Simulation summary

r2SCANh run on Cs8In6Si7O26 (P1) finished: calculated band gap = 3.18 eV
DFT (PBEsol) run on Ti4B2N (C2/m) finished: calculated band gap = 0.00 eV
r2SCAN meta-GGA run on Mo₅Ge₃ (I4/mcm), spin-unpolarized finished: calculated band gap = 0.00 eV [expt.: Mo5Ge3 (I4/mcm): band gap 0 eV (metallic, no gap)]
HSE06 hybrid DFT run on Th₂OsTe (R-3m) finished: calculated band gap = 0.00 eV
HSE06 hybrid DFT run on AgMn2InTe4 (I-42m) finished: calculated band gap = 2.11 eV
HSE06 hybrid DFT run on KLiLa₅MoTc₄O₁₈ (P2₁) finished: calculated band gap = 1.43 eV
r2SCAN meta-GGA run on SrSn₂Bi₂As₂ (R-3m) finished: calculated band gap = 0.00 eV
r2SCAN meta-GGA run on In₂Ge (P-3m1) finished: calculated band gap = 0.00 eV
r2SCAN+rVV10 run on ZrTa₂O₇ (C2/c) finished: calculated band gap = 3.85 eV
HSE06 hybrid DFT run on ZnFe₂Te₄ (I-4) finished: calculated band gap = 1.07 eV
HSE06 hybrid DFT run on Na₃AgSn₂(OH)₂F₁₀ (P1) finished: calculated band gap = 4.05 eV
r2SCAN+rVV10 run on GeWTe3 (P4/nmm) finished: calculated band gap = 0.00 eV
r2SCAN+rVV10 run on InNbTe3 (P4/nmm) finished: calculated band gap = 0.00 eV
r2SCAN meta-GGA run on YScO2(O2) (Cm) finished: calculated band gap = 4.10 eV
r2SCAN meta-GGA run on CaSnO₂ (P2₁/c), spin-unpolarized finished: calculated band gap = 2.33 eV
DD-RSH-CAM with spin-orbit coupling run on Li₃InP₂ (I-42d) finished: calculated band gap = 2.25 eV [expt.: Li3InP2 (I41/acd): band gap 1.99 eV (powder, UV-Vis reflectance)]